DFT results

Q: What does PET-OMat-S (machine-learned potential) give for hexagonal C2 Ta1 Zr1 [P-6m2, #187]?
A: The average volume per atom is 12.0 Å^3/atom.

Task: estimate the PET-OMAD-S (machine-learned potential) result for hexagonal Cd1 Ge1 La1 [P6<sub>3</sub>mc, #186].
Answer: average volume per atom 25.1 Å^3/atom

As measured, LaOCl (P4/nmm) has a volume of 19.46 Å³/atom (diffraction).
Task: estimate the PBEsol+D3 result for tetragonal lanthanum oxychloride [P4/nmm, #129].
Answer: average volume per atom 18.7 Å^3/atom

Q: What does PET-MAD-S 1.6+D3(BJ) (machine-learned potential) give for trigonal Al1 B1 N2 [P3m1, #156]?
A: The average volume per atom is 8.1 Å^3/atom.